Simulation summary

| Compound | Space group | System | Functional | Remark | Result | measured |
|---|---|---|---|---|---|---|
| orthorhombic TiSO5 | #62 | applied [100]–[001] shear of +3% | hybrid DFT (HSE06) | - | theoretical smallest direct gap 3.614 eV | - |
| rhombohedral HoFe3B4O12 | #155 | - | PBE+U | - | formation energy -2.59 eV per atom | - |
| trigonal Cd3Zn3Se2Te4 | #156 | under uniaxial strain of +3% in the [1-100] direction | DFT-PBE | - | lattice constant a 4.499 Å; lattice constant c 21.55 Å; density 5.394 g/cm³; mean distance to the nearest neighbour 2.648 Å; shortest distance from Te to its first shell of neighbours 2.659 Å; longest distance from Te to its first shell of neighbours 2.848 Å | - |
| alpha′-Ag3In | Pm-3m | - | revPBE+D3(BJ) | - | volume 17.5 Å³ per atom | volume 17.79 Å³/atom (diffraction) |
| GeSb2Te4 | I-4m2 | - | DFT (r2SCAN) | - | lattice constant a 6.079 Å; lattice constant c 12.04 Å; density 6.169 g/cm³; mean distance to the nearest neighbour 3.008 Å | GeSb2Te4 (stable, layered, R-3m): density 6.467 g/cm³ (calculated from lattice parameters) |
| tetragonal Sr3ZrTi2O9 | #123 | ε_biax = +2.4% in the (001) plane | DFT-PBE | - | lattice constant a 4.133 Å; lattice constant c 11.87 Å; density 4.865 g/cm³; mean distance to the nearest neighbour 2.161 Å; shortest distance from O to its first shell of neighbours 1.903 Å; longest distance from O to its first shell of neighbours 2.102 Å | - |
| trigonal Zn4SSeTe2 | #156 | - | Stillinger-Weber (force field) | - | volume 24.9 Å³ per atom | - |
| 24R-silicon carbide | - | applied [1-100]–[0001] shear of +1.5% | Tersoff (force field) | - | energy relative to the unstrained cell 1.357 meV/atom; shear stress 2.872 GPa | - |
| rhombohedral lithium indium telluride | #160 | - | DFT (r2SCAN) | without LO-TO splitting | highest zone-center phonon 367 cm⁻¹ | - |
| monoclinic NiAl5 | #12 | ε_biax = +1.5% in the (001) plane | PET-OMat-S (machine-learned potential) | - | volume 15.0 Å³ per atom | - |
| rhombohedral Na2BiSbO6 | #146 | ε_biax = -1% in the (0001) plane | DFT (r2SCAN) | doubtful | hole mass (harmonic mean over directions) 5.375 m_e | - |
| As2Se3 | - | sheet, -0.8% uniaxial strain along a shortest lattice vector | DFT-PBE | - | ionization energy 4.93 eV | - |
| BaBrI | - | free-standing 2D crystal | DFT-PBEsol | - | mean in-plane Young's modulus of the sheet 12.15 N/m | - |
| hexagonal Ru8SiGe3 | #187 | - | DFT-PBE | - | magnetic moment 0.27 μB per atom | - |
| Ruddlesden-Popper strontium orthotitanate | #139 | - | DFT (r2SCAN) | - | volume 13.7 Å³ per atom | volume 13.58 Å³/atom (diffraction) |
| SnSi6C5Ge2 | R3m | - | rev-vdW-DF2 | - | density of states within about 0.4 eV of the Fermi level 0.130 states/eV per atom | - |